First-principles data

Calculations on anti-ThCr2Si2-type BiLa2O2 with AM05 yield a D(E) averaged from about 0.4 eV below to about 0.4 eV above EF of 0.162 states/eV per atom.
With MGGAC, we obtain for a neutral Au vacancy in Au2Cu2Sn [P4/mbm] (30-atom cell) a D(E) averaged from about 0.4 eV below to about 0.4 eV above EF of 0.270 states/eV per atom.
Calculations on a neutral Ag vacancy in AgAl7 [P4/mmm] (32-atom cell, Al-rich) with PET-OMat-S (machine-learned potential) yield a ΔEf of 0.6 eV.
With MACE-MPA-0 (machine-learned potential), we obtain for MoTaAs3 [C2/m] a Hill-averaged shear modulus GH of 74.55 GPa, a Hill Young's modulus EH of 187.7 GPa, a Γ-point frequency of the computational cell's topmost phonon branch of 245.4 1/cm, a Hill-averaged Poisson ratio of 0.259, a vL (polycrystal) of 5.008 km/s and a shear sound speed (polycrystalline) of 2.856 km/s.
With PBEsol, we obtain for a neutral nickel monovacancy (site 1 of 3) in Ni7Nb [P-6m2] (24 atoms/cell) (remark: doubtful: the average over energy may be far from the value at the Fermi level itself, and can even change the other way) a D(E) averaged from about 0.4 eV below to about 0.4 eV above EF of 1.399 states/eV per atom.
Calculations on Sn2Pt3(001) [Pnma] (slab thickness = 8.8 Å) with HISS yield a workfunction of 5.0 eV.
With HSE06, we obtain for a neutral Li vacancy in a sheet of LiSnBr3 (20-atom cell) (remark: doubtful) an EA of 5.8 eV.
With LDA, we obtain for Sb2Se2Te [R-3m] a calculated largest gap near EF of 0.360 eV and a calculated E_LUMO − E_HOMO of 0.360 eV.
Calculations on AsTe2 [P21] with rVV10 yield a D(E) averaged from about 0.4 eV below to about 0.4 eV above EF of 0.377 states/eV per atom.
Calculations on Ag2GeS3 [Imm2] with PET-OMAD-S (machine-learned potential) yield a volume per atom of 22 Å3/atom. Experiment gives Ag2GeS3 (Cmc21) a volume of 22.06 Å³/atom (diffraction).
Calculations on Mg substituting for Na in Na2LiAu3 [P63/mmc] (1 in 12) with HSE06 yield a D(E) averaged from about 0.4 eV below to about 0.4 eV above EF of 0.230 states/eV per atom.
Calculations on a (100)-oriented film of Al2GaAuLa (approximately 9 Å in thickness, {100}-oriented in the parent tetragonal frame, indium in place of the outermost aluminum) with HSE12s yield a calculated band gap of 0.0 eV.
With r2SCAN, we obtain for SrLi2Se2 [P-3m1] a formation enthalpy of -1.8 eV atom⁻¹.
With r2SCAN, we obtain for neutral antisite gallium on the antimony sublattice in GaY6Sb2 [P31m] (27 atoms/cell) a mean outward relaxation of the nearest neighbours around the defect of -0.058 Å and a largest host-atom relaxation distance of 0.143 Å.
Calculations on CsHSe(11-20) [R3m] (slab thickness = 8.4 Å) with PBEsol yield an EA of 1.8 eV.
With r2SCAN+rVV10, we obtain for mercury on the gallium site (site 2 of 2) in Ga3V [I4/mmm] (substituted fraction x = 1/27) a D(E) averaged from about 0.4 eV below to about 0.4 eV above EF of 0.277 states/eV per atom.
With r2SCAN, we obtain for AgHf6Sb2(10-10) [P-62m] (slab thickness = 13.3 Å) a workfunction of 4.0 eV.
With BEEF-vdW, we obtain for InZn2La4(0001) [R-3m] (slab thickness = 8.4 Å) a workfunction of 2.6 eV.
With PBEsol, we obtain for neutral antisite copper on the aluminum sublattice in AlZn2Cu [I4/mmm] (36-atom simulation cell, with respect to the elemental phases) a ΔEf of -0.2 eV.
With SCAN, we obtain for Ag2Al2Se3Te [C2] (remark: doubtful: it includes the strain energy of another functional's geometry) a formation enthalpy of -0.6 eV atom⁻¹.
Calculations on Hg substituting for Ga (3-fold site) in Ba5Ga5Sn [P-6m2] (1 in 20) with rev-vdW-DF2 (remark: doubtful: it includes the strain energy of another functional's geometry) yield a substitutional energy of 0.1 eV.
Calculations on the (110) surface of MgTaNi2 [P4/mmm] (4.3 Å film) with HSE06 yield a calculated band gap of 0.0 eV.
With HSE06+D3(BJ), we obtain for a two-dimensional crystal of Pt4HfS4Se6 [C2/m] (1 layer thick) (remark: doubtful: it includes the strain energy of another functional's geometry) a formation enthalpy of -0.6 eV atom⁻¹.
Calculations on ScYSb(100) [P4/nmm] (slab thickness = 8.6 Å) with r2SCAN yield a surface energy per unit area of 1.2 J/m2.